LuFe2O4 (R-3m): theory against experiment

### Volume
| source | value | notes |
|---|---|---|
| DFT-PBE | 12.28 Å³/atom | calculated |
| rVV10 | 12.4 Å³/atom | calculated |
| HSEsol | 11.81 Å³/atom | calculated |
| DFT (LDA) | 11.31 Å³/atom | calculated |
| B3LYP | 12.45 Å³/atom | calculated |
| revPBE | 12.56 Å³/atom | calculated |
| optB86b-vdW | 12.02 Å³/atom | calculated |
| PBE0 | 12.13 Å³/atom | calculated |
| RPBE | 12.67 Å³/atom | calculated |
| DFT-PBEsol | 11.76 Å³/atom | calculated |
| rev-vdW-DF2 | 12.05 Å³/atom | calculated |
| DFT-HSE06 | 12.14 Å³/atom | calculated |
| vdW-DF-cx | 11.9 Å³/atom | calculated |
| DFT-r2SCAN | 12.04 Å³/atom | calculated |
| lab | 12.34 Å³/atom | diffraction |

### Lattice constant c
| source | value | notes |
|---|---|---|
| DFT-PBEsol | 24.69 Å | calculated |
| DFT (LDA) | 24.49 Å | calculated |
| BEEF-vdW | 25.54 Å | calculated |
| vdW-DF3-opt2 | 25.11 Å | calculated |
| r²SCAN+rVV10 | 24.84 Å | calculated |
| AM05 | 24.95 Å | calculated |
| optB88-vdW | 25.25 Å | calculated |
| vdW-DF2 | 26.05 Å | calculated |
| DFT-PBE | 25.32 Å | calculated |
| DFT-r2SCAN | 24.92 Å | calculated |
| revPBE | 25.54 Å | calculated |
| LAK | 25.27 Å | calculated |
| optB86b-vdW | 25.1 Å | calculated |
| r²SCAN+D4 | 24.92 Å | calculated |
| lab | 25.227 Å | rhombohedral layered LuFe2O4, ceramic, hexagonal setting, X-ray diffraction |

### Lattice constant a
| source | value | notes |
|---|---|---|
| rVV10 | 3.439 Å | calculated |
| DFT (LDA) | 3.346 Å | calculated |
| vdW-DF2 | 3.474 Å | calculated |
| vdW-DF3-opt2 | 3.404 Å | calculated |
| AM05 | 3.392 Å | calculated |
| LAK | 3.455 Å | calculated |
| r²SCAN+rVV10 | 3.411 Å | calculated |
| vdW-DF-cx | 3.398 Å | calculated |
| DFT-r2SCAN | 3.419 Å | calculated |
| rev-vdW-DF2 | 3.409 Å | calculated |
| revPBE | 3.454 Å | calculated |
| DFT-PBEsol | 3.386 Å | calculated |
| DFT-PBE | 3.429 Å | calculated |
| BLYP | 3.452 Å | calculated |
| lab | 3.441 Å | diffraction |
| lab | 3.433 Å | rhombohedral layered LuFe2O4, ceramic, hexagonal setting, X-ray diffraction |

### Net moment
| source | value | notes |
|---|---|---|
| SOGGA11 | 1.286 μB/atom | calculated |
| DFT-PBEsol | 1.286 μB/atom | calculated |
| r²SCAN+U+rVV10 | 0 μB/atom | calculated |
| rev-vdW-DF2 | 1.287 μB/atom | calculated |
| DFT-r2SCAN | 0 μB/atom | calculated |
| r²SCAN+U | 0 μB/atom | calculated |
| lab | 0.4143 μB | saturation moment per atom, charge-ordered layered rhombohedral-derived, magnetisation |
| lab | 0.414 μB/atom | a saturated moment, from the magnetisation |

### Band gap
| source | value | notes |
|---|---|---|
| HSEsol | 1.43 eV | calculated |
| DFT-r2SCAN | 0.00 eV | calculated |
| DFT-PBEsol | 0.00 eV | calculated |
| r²SCAN+D4 | 0.46 eV | calculated |
| BEEF-vdW | 0.00 eV | calculated |
| DFT (LDA) | 0.00 eV | calculated |
| DFT-PBE | 0.00 eV | calculated |
| RPBE | 0.00 eV | calculated |
| DFT-HSE06 | 1.33 eV | calculated |
| MS2 | 0.52 eV | calculated |
| LAK | 0.44 eV | calculated |
| PBE0 | 2.10 eV | calculated |
| rVV10 | 0.00 eV | calculated |
| vdW-DF3-opt2 | 0.00 eV | calculated |
| lab | 0.5 eV | optical spectroscopy |